First-principles data

InAlN2 in Pna21, (100) surface, 5.7 Å film by DFT-LDA => ionization potential 5.68 eV
RuPdSi2 (001) surface in No. 4, 4.7 Å slab by optB86b-vdW => ionization potential 4.94 eV
AlN in Fm-3m, (110) surface, 4.3 Å film by LAK => ionization potential 4.42 eV; vs experiment: AlN (P63mc): ionisation energy 9.5 eV (air-exposed epitaxial film, unchanged after sputter and anneal, synchrotron ARUPS)
Sb2Se2Te in No. 160, two-dimensional crystal, thickness of 3 layers by r2SCAN+D4 (remark: doubtful) => ionization potential 4.31 eV
Mg2ZnO3 in Immm, (001) surface, 9.0 Å film by DFT (PBEsol) => ionization potential 4.36 eV
GaAlNAs (11-20) surface in No. 160, 5.3 Å slab by DFT (PBE) => ionization potential 4.72 eV
stishovite (silicon(IV) oxide) in No. 136, (100) surface, 4.2 Å slab by vdW-DF-cx => ionization potential 9.00 eV; vs experiment: SiO2 (amorphous): ionisation energy 9.4 eV
ordered ZnS0.5Se0.5 (10-10) surface in No. 186, 6.8 Å slab by DFT (PBE) => ionization potential 5.64 eV
zinc-blende GaP in F-43m, (110) surface, 13.5 Å film by DFT (PBEsol) => ionization potential 5.29 eV; vs experiment: ionisation energy 6.01 eV ((110) face)
beta-Ge3N4 in P63/m, (0001) surface, 7.7 Å film by HSE06@PBE => ionization potential 6.79 eV
NaBiSe2 (11-20) surface in No. 160, 7.4 Å slab by DFT (PBE) => ionization potential 5.11 eV
diantimony trisulfide in No. 166, two-dimensional crystal, thickness of 2 layers by rev-vdW-DF2 => ionization potential 5.88 eV